cubic MnLiCs₂C₆N₆ (space group Fm3̄m) by PBE (remark: doubtful) => density of states within about 0.4 eV of the Fermi level 0.233 states/eV per atom, spin polarisation near the Fermi level -100 %
LiSi2N3 (space group Cmc21) by LDA => volume 10 Å³ per atom
tetragonal TaBiCa₂O₆ (space group P4/mmm) by TPSS (remark: doubtful) => density of states within about 0.2 eV of the Fermi level 0.107 states/eV per atom
cubic TaKO₃ by GW (G0W0@LDA) => calculated band gap 3.6 eV [expt.: band gap 3.5 eV (powder, diffuse reflectance)]
Co2PtNi5 (space group P4/mmm) by PET-OMat-S (machine-learned potential) => energy of formation 0.0 eV per atom
tetragonal ZrPbO₂Br₂ (space group P4mm) by PET-OMat-S+D3(BJ) (machine-learned potential) => volume 20 Å³ per atom
Sn2NCl (space group R-3m) by LDA (remark: without LO-TO splitting) => top optical phonon 279 cm⁻¹
LiF by PBE0@PBE => calculated smallest direct gap 12.32 eV [expt.: band gap 13.6 eV (NaCl structure)]
orthorhombic InCuAsCl (space group I2₁2₁2₁), +2% biaxial strain in the (100) plane by PET-OMat-S (machine-learned potential) => energy relative to the unstrained cell 2.311 meV/atom, mean in-plane stress, positive in tension 0.713 GPa
ScIn2AlO6 (space group P-6m2) by r2SCAN+rVV10 => bulk modulus 190 GPa
orthorhombic Hf₂SrBaO₆ (space group Imm2) by PBE => volume 14 Å³ per atom
cubic W₃Nb (space group Pm3̄m) by PBEsol => calculated band gap 0.0 eV
tetragonal Ni₃Pt₃P₂ (space group P4̄m2) by PET-OMat-S (machine-learned potential) => energy of formation -0.1 eV per atom
Ti10CuSn6 (space group P-31m), +1.5% shear strain between [1-100] and [11-20] by PBEsol => density of states within about 0.4 eV of the Fermi level 0.971 states/eV per atom, energy relative to the unstrained cell 0.447 meV/atom, shear stress 0.592 GPa
orthorhombic AsNbSe₄ (space group Cmmm) by PBEsol => volume 24 Å³ per atom
rhombohedral Pb₂Si₃C₃Sn₂ (space group R3m), at 12 GPa by LDA => density of states within about 0.2 eV of the Fermi level 0.279 states/eV per atom